First-principles data

1. LuCu2O4 [C2/c]: r2SCAN volume 10.5 Å³/atom
2. Y0.25Ga1.75Se3 [No. 9], random solid solution: r2SCAN (remark: The cell didn't keep the structure that is given, since its atoms moved up to 1.1 Å from their sites, so its values are those of a distorted form) volume 26.2 Å³/atom
3. Ca2Ga0.714Al1.286O5 [No. 46], random solid solution: r2SCAN volume 11.6 Å³/atom
4. Ca0.511Pb0.489Se [No. 225], random solid solution: r2SCAN+rVV10 volume 27.5 Å³/atom
5. Ca0.35Ba0.65WO4 [No. 15], random solid solution: r2SCAN volume 15.5 Å³/atom
6. In0.938Mn0.062N [P63mc], random alloy: r2SCAN volume 15.3 Å³/atom
7. ThS2Cl2 [No. 12]: r2SCAN+rVV10 volume 28.1 Å³/atom
8. stannite Cu2HgGeTe4 [I-42m]: r2SCAN+rVV10 volume 28.2 Å³/atom
9. LaSc0.375Ti0.625O3 [No. 62], random solid solution: r2SCAN+U volume 12.9 Å³/atom
10. Zr0.633Hf0.367S3 [No. 11], random solid solution: r2SCAN+rVV10 volume 20.8 Å³/atom
11. Sn2PoSe6 [No. 12]: r2SCAN+rVV10 volume 27.6 Å³/atom
12. Ir0.5Sn0.5O2 [No. 136], random solid solution: r2SCAN (remark: Its Ir was calculated without spin, though such an ion may have a moment. In our three tests the state with spin was the lower, so these values may be a wrong state's) volume 11.4 Å³/atom
13. SrRu0.5Zr0.5O3 [No. 62], random solid solution: r2SCAN volume 13.0 Å³/atom
14. wolframite-type ScNbO4: r2SCAN volume 11.6 Å³/atom
15. β-TeO3: r2SCAN volume 11.5 Å³/atom; vs expt.: volume = 11.35 Å³/atom (diffraction)
16. Tl2TaCl6 [No. 12]: r2SCAN+rVV10 volume 26.2 Å³/atom